DFT results

When Fe9PtPd2 (P4/mmm) is calculated with EAM (force field), the incompressibility is 146 GPa. We ran optB88-vdW on LaGa2 (Imma) and found that its V/N is 23.6 Å^3/atom. Experimentally, LaGa2 (P6/mmm) has a volume of 23.79 Å³/atom (diffraction). We ran DFT-PBE on RuCo4Cu (C2/m) (+1.2% uniaxial strain along [100]) and found that its a-axis lattice constant is 8.579 angstrom, its b is 2.551 angstrom, its lattice parameter c is 7.051 angstrom, its density is 9.505 g cm⁻³, its nearest-neighbor distance averaged over all atoms is 2.498 angstrom and its shortest Ru nearest-neighbour distance is 2.550 angstrom. We ran DFT (r2SCAN) on Heusler FeCo2Ge and found that its mean magnitude of the group velocity on the Fermi surface is 9.804 10⁵ m/s and its maximum local spin moment is 3.097 μ_B. We ran optB88-vdW on Ta3CN2 (C2/m) and found that its density of states within about 0.4 eV of the Fermi energy is 0.361 states/eV per atom. When Re3B (Cmcm) is calculated with DFT-PBEsol, the a-axis lattice constant is 2.882 angstrom, the b is 9.338 angstrom, the lattice parameter c is 7.278 angstrom, the density is 19.31 g cm⁻³ and the nearest-neighbor distance averaged over all atoms is 2.223 angstrom. Experiment gives Re3B (Cmcm) a = 2.89, b = 9.313, c = 7.258 Å (diffraction, on the paper's own axes) and a density of 19.36 g/cm³ (orthorhombic, theoretical density from lattice). When Ge3N2O3 (Cmc21) is calculated with DFT-PBEsol, the electron effective mass is 0.21 m_e. We ran DFT (LDA) on SrTi2HfO6 (P4/mmm) and found that its density of states within about 0.2 eV of the Fermi energy is 0.452 states/eV per atom. When InGa2N3 (I-4m2) (+2% uniaxial strain along [001]) is calculated with DFT-PBEsol, the hole effective mass (harmonic mean over directions) is 0.194 m_e, the E_strain is 2.157 meV/atom and the σ (uniaxial, tension positive) is 2.875 GPa. When W3MoSi8 (P2/m) (under biaxial strain of +1.5% in the (010) plane) is calculated with DFT-PBEsol, the density of states within about 0.4 eV of the Fermi energy is 0.145 states/eV per atom, the E_strain is 10.38 meV/atom and the mean biaxial stress (tension positive) is 8.041 GPa. We ran DFT (LDA) on V2TaNbO8 (Pm) (spins ferromagnetic) and found that its density of states within about 0.4 eV of the Fermi energy is 0.476 states/eV per atom, its spin polarisation of the electronic states near the Fermi level is 52.30 % and its maximum local spin moment is 1.478 μ_B. When hcp calcium (P63/mmc) (relaxed from Cmcm) is calculated with DFT-PBEsol, the bulk resistivity × MFP, c direction is 15.83 10⁻¹⁶ Ω m² and the ΔE vs. FCC is -1.53 meV/atom. When PbHgO2 (Pmma) is calculated with vdW-DF-cx (remark: doubtful: it relaxed to a cell whose proportions differ from the given one's by over 8%), the V/N is 16.0 Å^3/atom. When CrGe2S3 (Immm) is calculated with r2SCAN+rVV10, the density of states within about 0.2 eV of the Fermi energy is 0.247 states/eV per atom, the spin polarisation of the electronic states near the Fermi level is 99.82 % and the maximum local spin moment is 3.726 μ_B. We ran rev-vdW-DF2 on B1 magnesium sulfide and found that its density is 2.667 g cm⁻³, its nearest-neighbor distance averaged over all atoms is 2.599 angstrom, its a-axis lattice constant is 5.197 angstrom and its mean distance between the magnesium site and the 2 closest atoms is 2.599 angstrom. As measured, MgS (Fm-3m) has a density of 2.68 g/cm³ (cubic, theoretical density) and a = 5.19 Å (cF8). When cubic PbMoO3 (at 6 gigapascals) is calculated with DFT-PBEsol, the density of states within about 0.2 eV of the Fermi energy is 0.385 states/eV per atom. We ran DFT (r2SCAN) on MoRu2Ni (P-6m2) and found that its V/N is 13.5 Å^3/atom. When Bi2SbSe3 (P3m1) (under biaxial strain of -1% in the (0001) plane) is calculated with PBE+D3(BJ), the a-axis lattice constant is 4.140 angstrom, the lattice parameter c is 22.72 angstrom, the density is 7.649 g cm⁻³, the nearest-neighbor distance averaged over all atoms is 2.901 angstrom, the shortest Bi nearest-neighbour distance is 2.863 angstrom and the longest Bi–X distance (X = first-shell neighbor) is 3.063 angstrom. We ran PET-MAD-S 1.6 (machine-learned potential) on HfZrO4 (Pc) (-0.5% biaxial strain in the (001) plane) and found that its E_strain is 0.823 meV/atom and its mean biaxial stress (tension positive) is -2.360 GPa. When cubic BaMoO3 (at 20 gigapascals) is calculated with DFT-PBE, the a-axis lattice constant is 3.938 angstrom, the density is 7.649 g cm⁻³, the nearest-neighbor distance averaged over all atoms is 2.132 angstrom, the shortest Mo nearest-neighbour distance is 1.969 angstrom, the longest Mo–X distance (X = first-shell neighbor) is 1.969 angstrom and the change in cell volume is -8.758 %. Experiment gives BaMoO3 (perovskite type, Pm-3m) at ambient pressure a = 4.04 Å and a density of 7.079 g/cm³ (X-ray cell volume). When LaPdInGa (Cmmm) (on the lattice of LaNiInGa) is calculated with rSCAN, the density of states within about 0.2 eV of the Fermi energy is 0.589 states/eV per atom. We ran MACE-MPA-0 (machine-learned potential) on Hf2Ta3Nb2C7 (I4mm) (under biaxial strain of +1% in the (001) plane) and found that its V/N is 11.8 Å^3/atom. We ran rev-vdW-DF2 on Si4C3Ge (P3m1) and found that its density of states within about 0.2 eV of the Fermi energy is 0.220 states/eV per atom. We ran DFT (r2SCAN) on macedonite (lead titanate) and found that its lowest q = 0 optical phonon frequency ν_opt (minus sign if imaginary) is 98.98 cm⁻¹, its mean high-frequency relative permittivity is 5.937, its static refractive index n(0) averaged over directions is 2.437 and its birefringence (ne − no) is -0.064. In experiments on it, the electronic permittivity is 6.25 and the refractive index is 2.668 (ceramic, at 633 nm). We ran DFT-PBE on lanthanum yttrium oxide (LaYO3) (P3m1) and found that its lowest q = 0 optical phonon frequency ν_opt (minus sign if imaginary) is 112.7 cm⁻¹. We ran PBE+D3 on zinc germanium nitride (ZnGeN2) (R3m) and found that its computed band gap Eg is 0.00 eV. Experimentally, ZnGeN2 (orthorhombic, Pna21) has a band gap of 3.3 eV. We ran DFT (LDA) on La2GaScO6 (P4/mmm) (lattice parameters set to La2GaAlO6 values) and found that its nearest-neighbor distance averaged over all atoms is 2.027 angstrom and its mean distance between the scandium site and the 6 closest atoms is 1.916 angstrom. We ran MACE-MPA-0 (machine-learned potential) on Bi2SSeTe (P21/m) (remark: doubtful: it includes the strain energy of another functional's geometry) and found that its E − E(R3m order, 100% unlike pairs) is 3.913 meV/atom. We ran DFT (LDA) on LiGePO5 (Pnma) and found that its density is 4.123 g cm⁻³, its nearest-neighbor distance averaged over all atoms is 1.657 angstrom, its a-axis lattice constant is 6.791 angstrom, its b is 6.187 angstrom, its lattice parameter c is 7.307 angstrom and its mean distance between the germanium site and the 6 closest atoms is 1.880 angstrom. We ran DFT (LDA) on W2MoReS8 (Imm2) and found that its density of states within about 0.4 eV of the Fermi energy is 0.233 states/eV per atom. We ran DFT-PBEsol on GeIn2S2Te2 (I-4m2) (on the lattice of GeBi2S2Te2) and found that its computed band gap Eg is 0.00 eV. We ran HSE06@PBE on a sheet of hafnium diselenide (HfSe2) (+1.6% in-plane biaxial strain) and found that its computed direct band gap is 2.466 eV.